Simulation summary

Cu2CdGeSeS3 (Cm) was studied in r2SCAN, where its atomic volume equals 20.6 Å³ per atom.
The (112) surface of Hf3CuGa3 (Cmcm) was studied in r2SCAN, where its surface energy equals 1.79 J/m^2.
Within r²SCAN+rVV10, white elemental phosphorus (P$\bar{1}$) is found to have a formation enthalpy of 0.17 eV/atom. Experimentally, P (red) has a formation enthalpy of -18.4 kJ/mol (298 K, relative to white P).
SiSeS (P2$_1$/c) was studied in HSE06, where its calculated electronic band gap equals 3.58 eV.
A neutral La vacancy in BaLaMgRuO6 (I-4) was studied in r2SCAN, where its M$_{tot}$(with vacancy) − M$_{tot}$(pristine) equals 0.52 μB.
Within r2SCAN, Sc$_5$AsS$_4$ (C2/m) is found to have an elastic shear modulus of 61 GPa and an elastic modulus of 152 GPa.
Within RPBE, NbPd$_6$Au$_5$ (Cmmm) (remark: on (010)) is found to have an EDL capacitance calculated with the RPBE functional of 14.1 μF/cm² and a potential of zero charge (RPBE) of 0.08 V.
Within r2SCAN, a neutral vacancy on the nitrogen sublattice (V$_\text{N}$) in Ti$_3$AsN (Cmcm) is found to have a M$_{tot}$(with vacancy) − M$_{tot}$(pristine) of 0.00 μB.
Within r2SCAN, LaPrS$_3$(1 0 0) surface (Pnma) (remark: 4f levels left out) is found to have an electron affinity χ from a semilocal functional of 4.84 eV and a semilocal ionization energy of 6.08 eV.
Within r2SCAN, the (110) surface of Sc6Rh2In (Immm) is found to have a work function Φ of 3.75 eV.
Chlorine at an interstitial site (Cl$_\text{i}$) in Hf$_3$Sn (I4/mmm) was studied in r2SCAN, where its binding energy of a single interstitial Cl atom equals -0.51 eV, its effective volume of one added chlorine atom equals 21.0 Å^3 and its ΔM$_{tot}$ of the cell on adding one Cl atom equals 0.00 μB.
Y5MgAl3 (P63/mcm) was studied in r2SCAN, where its net transport spin polarization along the majority-spin direction equals 0.00 %, its smallest principal plasma frequency equals 1.81 eV, its plasma frequency maximized over polarization directions equals 2.75 eV, its ρλ product equals 27.7 10⁻¹⁶ Ω m², its minimum ρλ over the transport axes equals 19.3 10⁻¹⁶ Ω m² and its product of bulk resistivity and mean free path along the least favourable axis equals 35.4 10⁻¹⁶ Ω m².
melilite-type Ba$_2$ZnGe$_2$O$_7$ was studied in r²SCAN+rVV10, without spin-orbit coupling, averaged at 300 K, over all directions, where its average hole effective mass equals 4.46 m_e.
Sr$_2$BeO$_3$ (Cmce) was studied in r2SCAN, where its elastic shear modulus equals 56 GPa and its elastic modulus equals 144 GPa.
Within the study of adsorption in HSE06 (starting from r²SCAN's structures), Cr$_3$B$_4$(1 1 2) surface (Immm) is found to have a HSE06 ΔE$_{ads}$(O) of -1.64 eV, a HSE06 ΔE$_{ads}$(N) of -1.61 eV and a difference in adsorption energies (N minus O) at the HSE06 level of 0.031 eV.
Within r²SCAN+rVV10, Sr$_2$CuAl$_7$ (P$\bar{4}$m2) is found to have an elastic shear modulus of 36 GPa and an elastic modulus of 91 GPa.
Within r2SCAN, the (0001) surface of Nb2Mn3Al (P63/mmc) is found to have a surface energy of 2.24 J/m^2.
sulvanite Cu$_3$NbTe$_4$(1 0 0) surface was studied in the study of adsorption in HSE06 (starting from r²SCAN+rVV10's structures), where its HSE06 ΔE$_{ads}$(S) equals 0.59 eV and its difference in adsorption energies (O minus S) at the HSE06 level equals 1.01 eV.
Within the study of doping limits (r²SCAN+rVV10, against HSE06's band edges), GeClF3 (Cmc21) is found to have an n-type doping limit below the conduction band minimum of 1.20 eV.
Within HSE06, ordered GeTe$_{0.75}$S$_{0.25}$ (Pmn2$_1$) is found to have a calculated min. direct gap of 1.06 eV, a calculated band-gap energy (incl. SOC) of 0.79 eV, a ρ of 5.51 g cm⁻³ and an energy relative to competing phases of 88 meV/atom.
Mo$_{32}$SeS$_{63}$ (P3m1) was studied in r²SCAN+rVV10, where its total magnetic moment per atom equals 0.00 μB/atom.
A neutral vacancy on the gallium sublattice (V$_\text{Ga}$) in Cr$_4$OsGaC$_2$ (P$\bar{6}$m2) (in the gallium-rich limit) was studied in r2SCAN, where its formation energy equals 1.38 eV.
Within evGW0, Sr8Cr7MoO32 (P1) is found to have a calculated electronic band gap of 5.83 eV.
Within HSE06, Li$_{24}$Nb$_7$PO$_{32}$ (R3m) is found to have a total magnetic moment per atom of 0.00 μB/atom.
Within r2SCAN, GdCo$_3$Ga$_2$(0001) surface (P6/mmm) is found to have a surface energy of 1.77 J/m^2.
Within PBEsol, cupric chromate(1 1 2) surface (Cmcm) is found to have a surface energy of 0.37 J/m^2.
NaDyW2O8 (I-4) was studied in HSE06 (remark: 4f moments left out), where its total magnetic moment per atom equals 0.00 μB/atom.
A neutral vacancy on the nitrogen sublattice (V$_\text{N}$) in Sc$_3$N$_2$ (R$\bar{3}$m) was studied in r²SCAN with the RPA's correction, where its N vacancy formation energy with RPA correction equals 4.63 eV.
Within r2SCAN, ZnSnNb$_2$O$_8$ (P2) is found to have a total magnetic moment per atom of 0.00 μB/atom.
Within the study of adsorption in HSE06+D4 (starting from r²SCAN+rVV10's structures), the (010) surface of CsAlSe2 (C2/c) is found to have a hydrogen adsorption energy E$_{ads}$ at the HSE06-D4 level of 2.05 eV.
Within r2SCAN, Bi$_6$MoO$_{12}$ (R$\bar{3}$) is found to have a bulk modulus B of 69 GPa.
molybdenum diphosphide (Cmc2$_1$) was studied in r2SCAN, where its bulk modulus B equals 182 GPa. When it is measured, the bulk modulus is 238 GPa (equation-of-state fit to compression data).